Q: What does r2SCAN give for Sc4In3N7 [R3m, #160]?
A: The mean electron mass is 0.57 m_e.

Experimentally, Bi3O4Br (Pnna) has a volume of 19.23 Å³/atom (diffraction).
Task: estimate the LDA result for Bi3O4Br [P4/mmm, #123].
Answer: volume 17 Å³/atom

Task: estimate the r2SCAN result for Cu2CdSnS2TeSe [P1, #1].
Answer: density 5.418 g/cm³, mean distance to the nearest neighbour 2.406 Å, lattice constant a 5.800 Å, lattice constant b 5.827 Å, lattice constant c 6.984 Å and mean distance from Se to its 4 nearest neighbours 2.555 Å

Task: estimate the r2SCAN result for Rh2LiSi2 [P4/mbm, #127].
Answer: electrons' mean free path at 300 K 8.753 nm

Task: estimate the SevenNet-l3i5 (machine-learned potential) result for TiAu5 [Cmmm, #65] (remark: doubtful: it relaxed to a cell whose proportions differ from the given one's by over 8%).
Answer: shear modulus (Hill average) 9.55 GPa, Young's modulus (Hill average) 27.95 GPa, Poisson's ratio (Hill average) 0.463, longitudinal speed of sound in a polycrystal 2.948 km/s, transverse speed of sound in a polycrystal 0.770 km/s and elastic Debye temperature 100.3 K

Q: What does PBEsol give for Ti2NiAl8 [P4/mmm, #123] (using the Zr2NiAl8 cell parameters)?
A: The phonon-limited resistivity at 300 K is 35 μΩ cm.

Task: estimate the WC result for Fr2MnCl6 [Fm-3m, #225].
Answer: largest spin moment on one atom 2.800 μB

Q: What does rev-vdW-DF2 give for Ti3TaNb2W3Al3 [Cmm2, #35] (remark: doubtful: it includes the strain energy of another functional's geometry)?
A: The energy of mixing from TiNbWAl and TiTaWAl in the P4mm structure is 0.597 meV/atom.

Q: What does MACE-MPA-0 (machine-learned potential) give for ScTl2InCl6 [R3, #146]?
A: The bulk modulus is 15 GPa.

Q: What does PBEsol give for Na2AgTlBr3Cl3 [P1, #1]?
A: The volume is 27 Å³/atom.

Task: estimate the HSEsol result for VNi2Si2 [I4/mmm, #139].
Answer: net moment 0.2 μB/atom

Q: What does r2SCAN give for ordered Al0.5Ga0.5P [P-4m2, #115] ((2+2) SL)?
A: The mean lattice thermal conductivity at 300 K is 46.07 W/(m K), the lattice thermal conductivity across the c axis at 300 K is 51.84 W/(m K), the lattice thermal conductivity along the c axis at 300 K is 34.53 W/(m K) and the mean lattice thermal conductivity at 300 K with a single isotope of each element is 47.45 W/(m K).

Task: estimate the PBEsol result for Ti4CN2 [I4/mmm, #139] (remark: doubtful: two programs disagree under PBEsol).
Answer: bulk modulus 240 GPa

Q: What does PBEsol give for eskolaite (chromic oxide) (remark: not the ground state)?
A: The lowest optical phonon at the zone centre (negative if imaginary) is 235.8 cm⁻¹.

Q: What does PET-OMat-S (machine-learned potential) give for GaAl6P4As3 [R3m, #160] (+2% (11-20) biaxial strain)?
A: The volume is 23 Å³/atom.

Task: estimate the BEEF-vdW result for Hf2AlN [C2/m].
Answer: volume 16 Å³/atom

Q: What does WC give for SrLa2ZrO6 [R-3, #148]?
A: The energy of formation is -3.4 eV/atom.

Q: What does HSE06 give for TaCr2N [Cmmm, #65]?
A: The density of states within about 0.2 eV of the Fermi level is 0.488 states/eV per atom and the mean Fermi velocity is 4.557 10⁵ m/s.

Q: What does MACE-MPA-0 (machine-learned potential) give for CsKNaSb [P-3m1, #164]?
A: The bulk modulus is 12 GPa.

Q: What does MACE-MPA-0 (machine-learned potential) give for ScMnRhPt [F-43m]?
A: The energy of formation is -0.7 eV/atom.

Q: What does rVV10 give for Ta3ZrC4 [P-6m2, #187]?
A: The volume is 12 Å³/atom.

Q: What does AM05+SOC give for Lu5Co4Cu [P4/mmm, #123]?
A: The density of states within about 0.2 eV of the Fermi level is 0.678 states/eV per atom, the largest spin moment on one atom is 0.562 μB and the largest orbital moment on one atom, in size is 0.048 μB.

Task: estimate the r²SCAN+D3(BJ) result for Sb2S2Te [R-3m, #166] (-1.5% (0001) biaxial strain).
Answer: volume 26 Å³/atom

Task: estimate the PBEsol result for ordered In0.4Ga0.6P0.8Sb0.2 [R3m, #160] (-1.6% (0001) biaxial strain).
Answer: lowest optical phonon at the zone centre (negative if imaginary) 36.32 cm⁻¹

Measurements on unstrained WIr (Pmma) find a volume of 14.78 Å³/atom (diffraction).
Task: estimate the r2SCAN result for B19 WIr (-1.5% (010) biaxial strain).
Answer: volume 15 Å³/atom

Q: What does PBEsol give for SrNbNO2 [P4mm] (+1.5% shear strain between [100] and [001])?
A: The lowest optical phonon at the zone centre (negative if imaginary) is 129.9 cm⁻¹, the mean electronic relative permittivity is 5.743 and the long-wavelength refractive index (mean over directions) is 2.397.

Task: estimate the PBEsol result for ordered CuIn0.5Al0.5S2 [I-42m, #121] (uniaxially strained by -3% along [001]) (remark: without LO-TO splitting).
Answer: top optical phonon 447 cm-1

Task: estimate the HSE06 result for BaLuO2Cl [P4mm, #99] (using the BaLaO2Cl cell parameters).
Answer: computed band gap 4.5 eV

Task: estimate the TM result for InGaNBi [Pm, #6].
Answer: density of states within about 0.2 eV of the Fermi level 0.218 states/eV per atom

Task: estimate the r2SCAN result for VTa2W3 [P4/mmm, #123].
Answer: phonon-limited resistivity at 300 K 9 μΩ cm

Task: estimate the PBEsol result for KRb3AuICl2 [Pm, #6] (remark: without LO-TO splitting).
Answer: top optical phonon 128 cm-1

Task: estimate the LDA result for CdAlAsSe [R3m, #160].
Answer: volume 24 Å³/atom